With PBEsol, we obtain for FeIr2 in C2/m (remark: not the ground state) a density of states within about 0.2 eV of the Fermi level of 1.136 states/eV per atom, a spin polarisation near the Fermi level of 13.20 %, a shear modulus (Hill average) of 161.3 GPa, a Young's modulus (Hill average) of 407.6 GPa, a largest spin moment on one atom of 2.019 μB and a Poisson's ratio (Hill average) of 0.264.
Calculations on UPdIn in #189 with r2SCAN yield a net magnetic moment of 0.89 μB per atom. Measurements on it find a saturation moment per atom of 0.1 μB (ZrNiAl type, single crystal, square-up +-++- structure below 8.5 K, neutron diffraction).
Calculations on InAl₂Ga₂Sb₅ in #44 with evGW0@r2SCAN yield an onset of strong absorption (10 per μm) of 2.266 eV, a reflectance at 589 nm of 36.77 %, a refractive index at 589 nm of 4.052, an extinction coefficient at 589 nm of 0.338, a refractive index at 193 nm of 1.007 and an extinction coefficient at 193 nm of 2.604.
With BEEF-vdW, we obtain for a neutral Ta vacancy (site 2 of 2) in HfTaNbN3 in P3m1 (48-atom cell) a density of states within about 0.4 eV of the Fermi level of 0.291 states/eV per atom.
With r2SCAN, we obtain for the H₂V₂O₅ (100) surface in #12 (17.9 Å thick) a net magnetic moment of 0.22 μB per atom.
With r2SCAN, we obtain for SnTaO3 in C2 a volume of 16.8 Å³ per atom. When SnTaO3 (Pm-3m) is measured, the volume is 11.68 Å³/atom (diffraction).
Calculations on the point defect Br_S (6-fold site) in Nb₃S₄ in #176 (12.5% Br doping) with AM05 yield a density of states within about 0.4 eV of the Fermi level of 0.391 states/eV per atom.
With r2SCAN, we obtain for Ti3HfCN3 in Amm2 a density of states within about 0.4 eV of the Fermi level of 0.352 states/eV per atom.
Calculations on PdPtCu₅ in #8 with BLYP yield a density of states within about 0.4 eV of the Fermi level of 0.355 states/eV per atom.
Calculations on the point defect Ga_Hg in Hg₂As₃Br in #15 (1/12 substitution) with PET-OMat-S (machine-learned potential) yield a substitution energy of -0.44 eV.
Calculations on the Nb₈Ni (110) surface in #139 (6.8 Å thick) with HSE06 yield a calculated band gap of 0.00 eV.
Calculations on CaRu₂BSn₂ in #123 with r2SCAN yield a lattice constant a of 4.240 Å, a lattice constant c of 6.140 Å, a density of 7.377 g/cm³, a mean distance to the nearest neighbour of 2.467 Å and a mean distance from Sn to its 5 nearest neighbours of 2.717 Å.
With r2SCAN, we obtain for the point defect Te_As in Fr₃Cu₃As₂ in #166 (1/8 substitution) (remark: doubtful) a substitution energy of 0.32 eV.
With r2SCAN, we obtain for the epsilon-dititanium nitride (110) surface in #136 (13.9 Å thick) a mean distance to the nearest neighbour of 2.049 Å, a distance between the film's outermost nuclei of 13.03 Å and a shortest distance between two atoms of 1.986 Å.
With r2SCAN, we obtain for the (010) surface of CoNiB in Fdd2 (4.6 Å film) (remark: doubtful: it includes the strain energy of another functional's geometry) a surface energy of 2.34 J/m².
With PBEsol+DMFT, we obtain for the (10-10) surface of RuCoNi2 in R-3m (4.4 Å film) a calculated band gap of 0.00 eV.
Calculations on La substituting for Sc (next to 10 Cu and 8 Ni) in Sc2Ni5Cu5 in Pmmm (1 in 4) with r2SCAN+SOC yield a substitution energy of -0.14 eV.
With PBEsol, we obtain for a slab model of the (112̄0) surface of BaRhCu₂ (film thickness ~8 Å, plane indexed on the ordered lattice) a lattice constant a of 5.845 Å, a lattice constant b of 7.397 Å, a mean distance to the nearest neighbour of 2.571 Å and a height between the outermost atoms of 6.552 Å.
Calculations on the In₅GaAs₂Sb₄ (100) surface in #5 (13.4 Å thick) with PBEsol yield a surface energy of 0.45 J/m².
Calculations on the MoCr₃Rh₄ (100) surface in #139 (5.6 Å thick) with r2SCAN (remark: not the ground state; doubtful: it includes the strain energy of another functional's geometry) yield a surface energy of 2.40 J/m².
With HSE06, we obtain for Ba substituting for La in La2Cu2O5 in Pbam (1 in 8) a density of states within about 0.4 eV of the Fermi level of 0.160 states/eV per atom.
With r2SCAN, we obtain for HfFe₂B₂ in #139 a lattice constant a of 3.367 Å and a lattice constant c of 9.166 Å.
With PET-OMat-S+D3(BJ) (machine-learned potential), we obtain for Sb4SeTe5 in P2/m a bulk modulus of 28 GPa.
With HSE06, we obtain for a neutral Y-on-In antisite (site 2 of 3) in Y6In5Ga in C2/m (36-atom cell, from the pure elements) (remark: doubtful: it includes the strain energy of another functional's geometry) a formation energy of 0.92 eV.
With PBEsol, we obtain for Sn₃Ge₃Se₃STe₂ in #8 a formation energy of -0.28 eV per atom.
Calculations on P substituting for V in paramontroseite VO2 in Pnma (1 in 8) with r2SCAN yield a lattice constant a of 9.241 Å, a lattice constant b of 2.839 Å, a lattice constant c of 4.726 Å, a mean distance from the doped site to its 6 nearest neighbours of 1.725 Å and a change in volume per atom of -2.095 %.
Calculations on a vanadium dopant on a Ti site in TiTaAlC in #187 (1/8 substitution) with r2SCAN+rVV10 yield a substitution energy of 0.72 eV.
With HSE06, we obtain for the point defect Ta_Nb in lithium niobite in #160 (1/13 substitution) a calculated widest gap near the Fermi level of 2.459 eV and a calculated gap between filled and empty levels of 2.459 eV.
Calculations on the (001) surface of Pt4NiCu4 in I4/mmm (7.3 Å film) with r2SCAN yield a work function of 5.11 eV.
Calculations on the neutral point defect Si_Se in a sheet of Si₂Se (24-atom supercell) with HSE12s yield an electron affinity of 4.61 eV.
With HSE06, we obtain for the InGaNAs (110) surface in #26 (16.4 Å thick) a calculated smallest direct gap of 0.999 eV.
With PBEsol+D3, we obtain for Sn substituting for As in InGa3P2As2 in Amm2 (1 in 8) (remark: doubtful: it includes the strain energy of another functional's geometry) a substitution energy of 1.48 eV.